formula	space group	case	theory	remark	result	measured
manganese aluminum silicide (MnAlSi)	#107	-	HSE06 hybrid DFT	-	computed minimum direct band gap 2.32 eV	-
Al$_5$C$_3$N	#186	-	r2SCAN meta-GGA	-	modulus of rigidity 124 GPa; Young's modulus E 300 GPa	-
scheelite-type HfSiO$_4$	#88	-	G0W0 from r²SCAN	-	minimum direct G0W0 band gap (r2SCAN starting point) 7.71 eV; energy of the minimum direct gap above E$_g$ in r²SCAN-based G₀W₀ 0.16 eV	-
copper aluminum telluride (CuAlTe$_2$)	#26	-	HSE06 hybrid DFT	-	computed electronic band gap 1.7 eV	CuAlTe2 (I-42d): band gap = 2.06 eV
GdBiV6O18	P1	-	r2SCAN meta-GGA	-	modulus of rigidity 19 GPa; Young's modulus E 49 GPa	-
InNbO4	P2/c	-	r²SCANh	-	computed minimum direct band gap 4.79 eV; mass per unit volume 6.28 g/cm³	-
potassium bismuth oxide (KBiO$_2$)	#15	-	HSE06 hybrid DFT	-	computed electronic band gap 2.9 eV	-
magnesium nickel oxide (Mg$_2$Ni$_3$O$_6$)	#12	-	r2SCAN meta-GGA	the magnetic order is undecided	magnetic moment per atom 0.0 μ_B/atom	-
AgCuCdInS4	I-4	slab: large	RPBE	−0.63 eV on another face	difference in adsorption energies ΔΔE_ads(COOH − HCOO) at the RPBE level -0.91 eV	-
kyanite (Al$_2$SiO$_5$)	#2	-	r2SCAN meta-GGA	-	modulus of rigidity 134 GPa; Young's modulus E 327 GPa	shear modulus = 96.6 GPa (kyanite, 298 K); Al2SiO5 (sillimanite, Pnma): Young's modulus = 236 GPa (single crystal, isotropic average)
Al$_4$Zn$_4$Mg$_4$Ag$_3$LiO$_{16}$	#1	-	HSE06 hybrid DFT	-	computed electronic band gap 2.8 eV	-
Sr$_7$Ag$_7$CuHgAs$_8$O$_{32}$	#1	-	r²SCANh	-	E$_f$ -1.7 eV atom⁻¹	-
Y2Co3NiSi4	P-4m2	-	r2SCAN meta-GGA	the magnetic order is undecided	magnetic moment per atom 0.1 μ_B/atom	-
In$_2$Tl$_2$PtPd$_3$Ba$_2$(11$\bar{2}$) surface	#6	-	RPBE	on the second side of (11−2), C next to Pt, O to Ba, In and Pd	RPBE dissociative adsorption energy of CO$_2$ (adjacent fragments) 0.13 eV	-
Cu16CdGa15Se16S15I	P1	-	r²SCANh	-	E$_f$ -0.7 eV atom⁻¹	-
CsSr$_7$Cu$_4$As$_7$O$_{32}$S	#6	-	r²SCAN+U	-	highest magnetic moment on any atom 0.71 Bohr magnetons; μ$_{0M}$ 0.00 T; FM stabilisation energy against the most favourable competing order -10.5 meV per magnetic atom	-
Zr$_4$O$_6$(OH)$_4$·H$_2$O	#9	-	r2SCAN meta-GGA	-	bulk modulus 66 GPa	-
Ba38LaMoBi16O16	I4/mmm	(001) surface	r²SCAN+rVV10	may be polar	specific surface energy 0.7 J/m^2	-
Ba2GaV2O9	P21/m	-	r²SCAN+U	-	modulus of rigidity 31 GPa; Young's modulus E 78 GPa	-
InCu$_2$BS$_4$	#82	-	HSE06 hybrid DFT	-	computed electronic band gap 2.5 eV	-
radium hafnium telluride (RaHfTe$_3$)	#62	-	r²SCAN+rVV10	-	computed electronic band gap 0.6 eV	-
Ag-Zn-Ga compound Ag$_3$Zn$_2$Ga	#11	-	r2SCAN meta-GGA	-	magnetic moment per atom 0.0 μ_B/atom	-
Ag3InF6	P21/c	-	r²SCAN+rVV10	-	mass per unit volume 6.40 g/cm³; energy above the convex hull of competing phases 26 meV atom⁻¹; cohesion energy 3.58 eV atom⁻¹	-
lithium chromium nitride (LiCr$_2$N$_3$)	#164	-	r2SCAN meta-GGA	-	E$_f$ -0.7 eV atom⁻¹	-
Pd2Cu10AgAu11	P-4m2	-	r2SCAN meta-GGA	-	bulk modulus 157 GPa	-
nickel rhodium aluminum oxide (NiRh$_3$Al$_5$O)	#119	-	r2SCAN meta-GGA	-	E$_f$ -1.4 eV atom⁻¹	-
Mn3In2Cl8	P63/mmc	-	r²SCAN+rVV10	-	mass per unit volume 3.25 g/cm³; energy above the convex hull of competing phases 44 meV atom⁻¹; cohesion energy 3.44 eV atom⁻¹	-
VO$_2$F·H$_2$O	#1	-	r²SCAN+rVV10	-	bulk modulus 42 GPa	-
Ba4Zn2O	P4/nmm	(001) surface	r2SCAN meta-GGA	on the first side of (001), with the saddle 0.41 eV below the gas	activation barrier E$_a$ for dissociative adsorption of NH$_3$(g) calculated with the r2SCAN functional 0.00 eV	-
Ga$_5$Cd$_{10}$Cu$_4$LiS$_{20}$	#82	In$_{\mathrm{Cd}}$	the study of a defect (r²SCAN, against HSE06's band edges, with one trapped carrier's self-interaction removed)	-	formation energy of the defect with the Fermi level at mid-gap, under growth conditions that favour it -0.04 eV	-
stannite-type ZnCu$_2$GeTe$_4$	-	-	r²SCAN+rVV10	-	bulk modulus 57 GPa	-
Zn-Al compound ZnAl	#129	-	r2SCAN meta-GGA	-	computed electronic band gap 0.0 eV	-